We ran Stillinger-Weber (force field) on Cd$_4$S$_2$SeTe (space group P3m1) (-2% uniaxial strain along [0001]) and found that its cell volume per atom is 27.3 Å³ per atom.
We ran rev-vdW-DF2 on PF$_3$ (space group Ama2) (at 4 GPa) and found that its cell volume per atom is 13.4 Å³ per atom.
In experiments on C2H6N10O2 (P-1) at ambient pressure, the volume is 8.77 Å³/atom (298 K, diffraction). We ran r2SCAN+D3(BJ) on C2H6N10O2 (space group P-1) (at 6 GPa) and found that its cell volume per atom is 7.4 Å³ per atom.
When CsClF$_2$ (space group P6$_3$/mmc) is calculated with r2SCAN, the cell volume per atom is 29.5 Å³ per atom.
We ran PBEsol on Ti2CrIr2CuGa2 (space group P-4m2) (P-4m2 order with 33% unlike pairs) and found that its cell volume per atom is 13.6 Å³ per atom.
When In$_4$PAsSb$_2$ (space group Aem2) is calculated with r2SCAN, the cell volume per atom is 30.9 Å³ per atom.
We ran r2SCAN on Cu$_6$Pd$_2$BiSb (space group P$\bar{6}$m2) and found that its cell volume per atom is 16.3 Å³ per atom.
We ran PBEsol on TaTiSi4 (space group P2/c) (-0.75% biaxial strain in the (100) plane) and found that its cell volume per atom is 13.9 Å³ per atom.